According to GGA-PBEsol, HfZrTi2O8 [No. 21] (+3.6% [001] uniaxial strain) has an a of 5.398 Å, a lattice parameter b of 9.966 Å, a c-axis length of 5.693 Å, a volumetric mass density of 5.351 g cm⁻³, an average nearest-neighbor distance ⟨dNN⟩ of 1.981 Å and a smallest first-neighbour distance of zirconium of 2.037 Å.
According to r²SCAN, Pb2ZrTaO6 [P4/mmm] (at 12 GPa) has an a of 5.710 Å, a c-axis length of 4.032 Å, a volumetric mass density of 9.885 g cm⁻³, an average nearest-neighbor distance ⟨dNN⟩ of 2.159 Å, a smallest first-neighbour distance of tantalum of 1.967 Å and a distance from tantalum to the furthest atom in its first coordination sphere of 2.016 Å.
According to GGA-PBE, FePt2Ni9 [No. 123] has an a of 3.622 Å, a c-axis length of 10.84 Å, a volumetric mass density of 11.38 g cm⁻³, an average nearest-neighbor distance ⟨dNN⟩ of 2.526 Å, a smallest first-neighbour distance of nickel of 2.490 Å and a distance from nickel to the furthest atom in its first coordination sphere of 2.612 Å.
At the r²SCAN level, MgCdHg2Se4 [No. 25] shows an a of 4.341 Å, a lattice parameter b of 8.672 Å, a c-axis length of 6.068 Å, a volumetric mass density of 6.206 g cm⁻³ and an average nearest-neighbor distance ⟨dNN⟩ of 2.621 Å.
According to PBE+D3(BJ), AlB3N4 [No. 187] (pressure: 4 GPa) has an a of 2.694 Å, a c-axis length of 11.92 Å, a volumetric mass density of 2.559 g cm⁻³, an average nearest-neighbor distance ⟨dNN⟩ of 1.555 Å, a smallest first-neighbour distance of nitrogen of 1.555 Å and a distance from nitrogen to the furthest atom in its first coordination sphere of 1.555 Å.
At the GGA-PBEsol level, Bi3Fe2AlO9 [No. 65] shows an a of 5.376 Å, a lattice parameter b of 16.19 Å, a c-axis length of 3.775 Å, a volumetric mass density of 9.192 g cm⁻³ and an average nearest-neighbor distance ⟨dNN⟩ of 2.016 Å.
According to GGA-PBEsol, KTiPCl [No. 160] has an a of 3.699 Å, a c-axis length of 22.01 Å, a volumetric mass density of 2.930 g cm⁻³, an average nearest-neighbor distance ⟨dNN⟩ of 2.665 Å, a smallest first-neighbour distance of chlorine of 2.744 Å and a distance from chlorine to the furthest atom in its first coordination sphere of 2.744 Å.
According to PBE+D3(BJ), BiInTa2Se8 [No. 3] (pressure: 1.5 GPa) has an a of 5.729 Å, a lattice parameter b of 7.799 Å, a c-axis length of 6.400 Å, a volumetric mass density of 7.651 g cm⁻³, an average nearest-neighbor distance ⟨dNN⟩ of 2.611 Å and a smallest first-neighbour distance of bismuth of 2.827 Å.
At the GGA-PBE level, GeSnO4 [P21] shows an a of 5.232 Å, a lattice parameter b of 4.944 Å, a c-axis length of 7.979 Å, a volumetric mass density of 4.108 g cm⁻³, an average nearest-neighbor distance ⟨dNN⟩ of 1.837 Å and a lattice parameter β (conventional cell) of 90.14 °.
According to GGA-PBEsol, SrTiGeO5 [P21/c] (+2.4% biaxial strain in the (001) plane) has an a of 6.952 Å, a lattice parameter b of 9.265 Å, a c-axis length of 7.208 Å, a volumetric mass density of 4.564 g cm⁻³, an average nearest-neighbor distance ⟨dNN⟩ of 1.869 Å and a smallest first-neighbour distance of strontium of 2.475 Å. Experimentally, SrTiGeO5 (P21/c) has a = 6.785 Å (298 K, powder X-ray diffraction, on the paper's own axes).
According to r²SCAN, niobium diarsenide (NbAs2) [No. 12] has an a of 9.372 Å, a lattice parameter b of 3.414 Å, a c-axis length of 7.837 Å, a volumetric mass density of 7.386 g cm⁻³, an average nearest-neighbor distance ⟨dNN⟩ of 2.609 Å and a lattice parameter β (conventional cell) of 119.5 °. Measurements on it find a = 9.402, b = 3.395, c = 7.821 Å (powder X-ray diffraction, on the paper's own axes) and a density of 7.41 g/cm³ (monoclinic).
At the rev-vdW-DF2 level, SnGeSe2 [No. 31] (+3.6% biaxial strain parallel to (010)) shows an a of 4.182 Å, a lattice parameter b of 11.11 Å, a c-axis length of 4.606 Å, a volumetric mass density of 5.419 g cm⁻³, an average nearest-neighbor distance ⟨dNN⟩ of 2.677 Å and a smallest first-neighbour distance of selenium of 2.574 Å.
At the PBE+D3(BJ) level, VReS3Te [P3m1] shows an a of 3.290 Å, a c-axis length of 12.02 Å, a volumetric mass density of 6.796 g cm⁻³ and an average nearest-neighbor distance ⟨dNN⟩ of 2.419 Å.
According to r²SCAN, Ti3CN2 [No. 71] (+2.4% biaxial strain parallel to (010)) has an a of 3.090 Å, a lattice parameter b of 4.219 Å, a c-axis length of 9.295 Å, a volumetric mass density of 5.032 g cm⁻³, an average nearest-neighbor distance ⟨dNN⟩ of 2.110 Å and a smallest first-neighbour distance of carbon of 2.110 Å.
According to GGA-PBE, TaNbO5 [Pmc21] (-1.5% uniaxial strain along [010]) has an a of 3.591 Å, a lattice parameter b of 5.671 Å, a c-axis length of 12.15 Å, a volumetric mass density of 4.750 g cm⁻³, an average nearest-neighbor distance ⟨dNN⟩ of 1.864 Å and a smallest first-neighbour distance of tantalum of 1.820 Å.
According to GGA-PBE, PdNi3Si4 [No. 6] has an a of 5.312 Å, a lattice parameter b of 3.372 Å, a c-axis length of 5.788 Å, a volumetric mass density of 6.325 g cm⁻³, an average nearest-neighbor distance ⟨dNN⟩ of 2.322 Å and a lattice parameter β (conventional cell) of 90.27 °.
At the r²SCAN level, AgMg2GaSe4 [Pmn21] shows an a of 8.455 Å, a lattice parameter b of 7.104 Å, a c-axis length of 6.818 Å, a volumetric mass density of 4.396 g cm⁻³, an average nearest-neighbor distance ⟨dNN⟩ of 2.479 Å and a smallest first-neighbour distance of magnesium of 2.553 Å.
At the PBE+U level, Cu2CoNiF6 [No. 148] shows an a of 5.429 Å and a c-axis length of 13.94 Å.
At the GGA-PBE level, Pt4GeSi3 [Pm] shows an a of 5.709 Å, a lattice parameter b of 3.651 Å, a c-axis length of 6.048 Å, a volumetric mass density of 12.35 g cm⁻³, an average nearest-neighbor distance ⟨dNN⟩ of 2.447 Å and a lattice parameter β (conventional cell) of 90.19 °.
According to GGA-PBE, cadmium indium selenide (CdIn2Se4) [No. 42] has an a of 8.331 Å, a lattice parameter b of 8.335 Å, a c-axis length of 12.16 Å, a volumetric mass density of 5.177 g cm⁻³ and an average nearest-neighbor distance ⟨dNN⟩ of 2.651 Å. Measurements on CdIn2Se4 (tetragonal pseudocubic, P-42m) find a density of 5.54 g/cm³.
According to GGA-PBE, CaPd2As2 [No. 139] has an a of 4.357 Å, a c-axis length of 10.26 Å, a volumetric mass density of 6.869 g cm⁻³ and an average nearest-neighbor distance ⟨dNN⟩ of 2.681 Å. Measurements on it find a = 4.282, c = 10.088 Å (ThCr2Si2-type, collapsed tetragonal, powder XRD).
At the GGA-PBEsol level, Sr2ZrTiO6 [I4/m] shows an a of 5.615 Å, a c-axis length of 8.078 Å, a volumetric mass density of 5.351 g cm⁻³ and an average nearest-neighbor distance ⟨dNN⟩ of 2.100 Å.
According to GGA-PBEsol, TiTa2Nb5C4 [P3m1] has an a of 3.093 Å, a c-axis length of 19.70 Å, a volumetric mass density of 9.384 g cm⁻³ and an average nearest-neighbor distance ⟨dNN⟩ of 2.170 Å.
According to r²SCAN, Hf6CN5 [No. 12] (+1.6% [100] uniaxial strain) has an a of 14.22 Å, a lattice parameter b of 3.195 Å, a c-axis length of 6.398 Å, a volumetric mass density of 13.56 g cm⁻³, an average nearest-neighbor distance ⟨dNN⟩ of 2.250 Å and a smallest first-neighbour distance of hafnium of 2.244 Å.